Simulation summary

SnPbCd2SeTe3 (No. 6)
functional: BEEF-vdW
calculated minimum direct energy gap: 0.750 eV

LiRhIn2 (Fm-3m)
functional: hybrid DFT (HSE06)
lowest zone-center optical phonon frequency (negative if imaginary): 139.3 cm^-1

SrLaPt2Sb2 (No. 164)
functional: DFT (r2SCAN)
formation energy from the elements: -1.23 eV atom⁻¹

Ga2AlN2P (No. 156)
functional: PET-OMAD-S (machine-learned potential)
average volume per atom: 13.7 Å³/atom

Cs2GeCl5Br (No. 107), uniaxial strain ε = +1.6% along [110]
functional: PET-OMat-S (machine-learned potential)
average volume per atom: 34.2 Å³/atom

Zr3Pt4P4 (No. 121)
functional: DFT (r2SCAN)
mass density: 9.145 g/cm^3
avg. NN distance rNN: 2.559 Å
lattice constant a: 6.024 Å
c-axis length: 11.79 Å
average distance from the P site to its first coordination shell: 2.720 Å

Cd2Zn2S3Se (R3m)
functional: DFT (PBEsol)
remark: doubtful
static relative permittivity: 10.0

GeTe3 (No. 123)
functional: SCAN
average volume per atom: 29.3 Å³/atom

SrInGaSe4 (I222)
functional: r2SCAN+D4
static relative permittivity: 11.4

HfZr2TiN2 (No. 6)
functional: DFT (PBEsol)
bulk modulus B0: 197 GPa

magnesium telluride (MgTe) (No. 216), [001], [110] shear strain component = +4.5%
functional: DFT (r2SCAN)
lowest zone-center optical phonon frequency (negative if imaginary): 236.3 cm^-1
average high-frequency dielectric constant: 4.968
directionally averaged long-wavelength refractive index: 2.229

KSnO3 (No. 99)
functional: hybrid DFT (HSE06)
remark: without LO-TO splitting
highest Γ-point phonon frequency: 669 cm^-1

BaNiSn3 (No. 107)
functional: DFT (PBEsol)
lowest zone-center optical phonon frequency (negative if imaginary): 76.80 cm^-1

Ta2CrIr (P4/mmm), -1.2% biaxial strain in the (001) plane
functional: DFT (r2SCAN)
lattice constant a: 3.098 Å
c-axis length: 6.338 Å
mass density: 16.54 g/cm^3
avg. NN distance rNN: 2.673 Å
shortest Ta nearest-neighbour distance: 2.641 Å
d_max from Ta to its first coordination shell: 3.388 Å

AlGeTe3 (No. 162)
functional: DFT-LDA
remark: without LO-TO splitting
highest Γ-point phonon frequency: 297 cm^-1

La3SbTe2 (No. 71)
functional: HISS+SOC
average volume per atom: 34.2 Å³/atom

In3GaAlN5 (No. 160)
functional: DFT (PBEsol)
Hill shear modulus: 64.48 GPa
modulus of elasticity (Hill average): 169.6 GPa
elastic stiffness coefficient c11: 251.0 GPa
elastic stiffness coefficient c12: 101.8 GPa
elastic stiffness coefficient c13: 89.37 GPa
elastic stiffness coefficient c33: 314.8 GPa

nitrogen(IV) oxide (NO2) (No. 204), at 4 GPa
functional: r2SCAN+D3(BJ)
remark: without LO-TO splitting
highest Γ-point phonon frequency: 1819 cm^-1
experimental value: NO2 (Im-3) at ambient pressure: highest zone-centre phonon = 1724 cm⁻¹ (Raman)

In2GaPSb2 (No. 156), cell parameters taken from In2GaAsSb2
functional: DFT (r2SCAN)
avg. NN distance rNN: 2.668 Å
average distance from the P site to its 4 nearest neighbors: 2.650 Å

Li3PTe4 (P-43m)
functional: revTPSS
hole effective mass (harmonic mean over directions): 1.403 m₀

PbSc2S4 (No. 166)
functional: hybrid DFT (HSE06)
calculated E_gap: 1.72 eV

HfSn2S3Se3 (No. 146), cell parameters taken from TiSn2S3Se3
functional: rVV10
calculated E_gap: 0.29 eV

BiSbV2O8 (P2)
functional: DFT (r2SCAN)
lattice constant a: 5.266 Å
lattice parameter b: 5.636 Å
c-axis length: 6.563 Å
mass density: 4.831 g/cm^3
avg. NN distance rNN: 1.767 Å
conventional-cell β: 98.36 °

Ta3In (No. 123)
functional: DFT-LDA
average volume per atom: 17.9 Å³/atom